- TaNbP<sub>2</sub> (C2): DFT-LDA volume 15.3 Å³/atom
- hexagonal nickel(II) sulfide, biaxial ε<sub>∥</sub> = +2.4%, (0001) plane: DFT (PBEsol) volume 13.1 Å³/atom; vs measured: unstrained NiS (P63/mmc): volume 13.71 Å³/atom (300 K, diffraction)
- ilmenite zinc metastannate, biaxial ε<sub>∥</sub> = +1%, (0001) plane: DFT (PBE) volume 12.2 Å³/atom
- TaNbN<sub>2</sub> (P-6m2), biaxial ε<sub>∥</sub> = +1.2%, (10-10) plane: DFT (PBEsol) volume 10.6 Å³/atom
- As<sub>2</sub>GaN<sub>3</sub> (P3m1): MACE-MPA-0 (machine-learned potential) volume 16.9 Å³/atom
- Pb<sub>3</sub>Si (P6<sub>3</sub>mc): PET-OMat-S (machine-learned potential) volume 36.7 Å³/atom
- CuInTe2 (I-42d): SevenNet-l3i5 (machine-learned potential) volume 31.2 Å³/atom; vs measured: volume 29.33 Å³/atom (diffraction)
- Co<sub>2</sub>Al<sub>13</sub>Zn (Amm2): DFT (PBE) volume 15.4 Å³/atom
- CdZnW<sub>2</sub>O<sub>8</sub> (P2), biaxial ε<sub>∥</sub> = +3%, (100) plane: DFT (PBEsol) volume 12.1 Å³/atom
- CrAlF<sub>5</sub> (Immm): DFT-LDA volume 11.4 Å³/atom
- Mg2PdIn (F-43m): r2SCAN meta-GGA volume 18.2 Å³/atom
- lanthanum lutetium oxide (P3m1): PBE+D3(BJ) volume 14.6 Å³/atom